Computed values

* TiMo2Mn [F-43m], on the lattice of WMo2Mn: PBEsol (remark: without LO-TO splitting) highest-frequency Γ mode without LO–TO splitting 286 1/cm
* wurtzite MgSe: DD-PBE0 calculated Eg 4.05 eV; vs experiment: MgSe (zincblende, F-43m): band gap 4.0 eV
* Rb₂InScS₄ [P2/m, monoclinic]: PBEsol effective mass of electrons 0.41 m_0
* Na₂PdO₂ [R3̄m, rhombohedral]: vdW-DF-cx DOS within ~0.2 eV of EF 0.584 states/eV per atom
* Cs₂KMoBr₃F₃ [Fmm2, orthorhombic]: PBEsol cell volume per atom 27.8 Å³/atom
* Rb2SeCl4IBr [I4mm]: PBEsol (remark: doubtful: the cell and its end members may not have kept one structure) mixing energy relative to Rb₂SeCl₄Br₂ and Rb₂SeCl₄I₂ in the I4/mmm structure 3.978 meV/atom
* Rb₂SnCd₂Te₄ [C2/m, monoclinic]: r²SCAN (remark: doubtful) effective mass of electrons 0.36 m_0
* BaCaCdS₃ [Cmcm, orthorhombic]: DD-r2SCANH+SOC calculated Eg 3.91 eV
* Ag₂GeMoN₄ [I4̄, tetragonal], fixed Na₂GeMoN₄ cell: SOGGA calculated Eg 0.80 eV
* Ca2GeAl [Cmcm]: LDA DOS within ~0.2 eV of EF 0.504 states/eV per atom
* beta-Sn [I4₁/amd, tetragonal]: PBEsol ab-plane electron-phonon resistivity at 300 K 8.561 uOhm cm, phonon contribution to the c-axis resistivity at 300 K 13.73 uOhm cm, λe-ph 0.768, electron mean free path at 300 K 9.135 nm; vs experiment: resistivity 9.9 μΩ cm (tetragonal, single crystal, in the basal plane, 293 K), resistivity 13.3 μΩ cm (tetragonal, along c, 298 K), electron–phonon coupling constant 0.6 (by McMillan's formula, inverted McMillan formula from Tc and the Debye temperature)
* AuSnSb [F4̄3m, cubic]: MS-B86bl cell volume per atom 25.6 Å³/atom
* FeNi4 [I4/m]: PBEsol DOS within ~0.2 eV of EF 1.265 states/eV per atom, spin polarization near EF -73.10 %, isotropic shear modulus μ (Hill approximation) 104.3 GPa, modulus of elasticity (Hill average) 270.8 GPa, largest local magnetic moment (spin contribution) 2.726 μ_B, isotropic Poisson ratio (VRH) 0.298
* Cu₂GeS₃ [Cmc2₁, orthorhombic]: HISS calculated Eg 2.00 eV; vs experiment: Cu2GeS3 (Cc): band gap 1.59 eV (exciton photoluminescence)
* AgMg2GaO4 [I-42m]: r2SCAN+rVV10 calculated Eg^dir 1.752 eV
* GaPOSe2S [P1]: r²SCAN (remark: doubtful) effective mass of electrons 0.90 m_0